compound; space group; functional; cell volume per atom [Å^3/atom]; experimental value
Sr2DyPuO6; P21/c; r2SCAN+U; 15; -
AgZn₁₅; #187; DFT-r2SCAN; 14; -
YbAu; #62; DFT-r2SCAN; 24; YbAu (Pm-3m): volume 23.02 Å³/atom (diffraction)
PON₃F₂; #2; r2SCAN+rVV10; 13; -
MoNi₁₂Ga₃; #123; DFT-r2SCAN; 11; -
LaNiPtGa₂; #129; DFT-r2SCAN; 19; -
Pu₂BrCl₈; #2; r2SCAN+rVV10; 29; -
MnPtGa; #189; DFT-r2SCAN; 15; MnPtGa (P63/mmc): volume 15.08 Å³/atom (diffraction)
Zr6C2O3N; C2/m; DFT-r2SCAN; 12; -
Ni₄B₂S₆O₂₅; #147; r2SCAN+U; 11; -
K₂Bi₂SnSe₆; #162; r2SCAN+rVV10; 31; -
Sr₂In₃Sn₂; #12; DFT-r2SCAN; 30; -
YCoNiB2; I-4m2; DFT-r2SCAN; 12; -
Ag₇SeS₃; #8; DFT-r2SCAN; 21; -
LaAg₇Zn₅; #44; DFT-r2SCAN; 17; -
LaMg₃Pd₂; #191; DFT-r2SCAN; 21; -